DFT results

Within HSE06, InAl2B2N5 in Imm2 (remark: without LO-TO splitting) is found to have a highest-frequency Γ mode without LO–TO splitting of 969 cm⁻¹.
GaBP2 in P-4m2 was studied in PET-OMat-S (machine-learned potential), where its lowest optical-branch frequency at the BZ center (negative for an imaginary mode) equals 171.7 cm⁻¹.
Within HSE06, BaSr3I4Br4 in Pm is found to have a calculated bandgap of 4.55 eV.
Nb2VAu9 in P-3m1 was studied in PET-OMat-S (machine-learned potential) (remark: doubtful: the cell and its end members may not have kept one structure), where its enthalpy of mixing ΔH_mix from the Pm-3m end members VAu3 and NbAu3 equals 5.542 meV atom⁻¹.
Within r2SCAN, ScRhZnAu in Pmmm is found to have a mass per unit volume of 10.70 g/cc, an avg. NN distance rNN of 2.728 Å, an a of 3.742 Å, a unit-cell edge length b of 3.971 Å, a cell length c of 4.285 Å and a ⟨dNN⟩ (Zn site, 12-fold coordination) of 2.831 Å.
LaPt3Zn2 in P6/mmm was studied in WC, where its atomic volume equals 17.7 Å3/atom.
GaAlB2P4 in Amm2 was studied in PBEsol, where its polycrystalline P-wave velocity equals 8.284 km s⁻¹, its polycrystalline transverse sound velocity equals 4.939 km s⁻¹ and its elastic-constant Debye temperature TD equals 651.7 K.
As measured, unstrained Ba3Lu4O9 (R3) has a band gap of 5.64 eV (powder, diffuse reflectance). Within HISS+SOC, Ba3Lu4O9 in R3 (+2.25% shear strain between [1-100] and [0001]) is found to have a calculated smallest direct gap of 5.695 eV.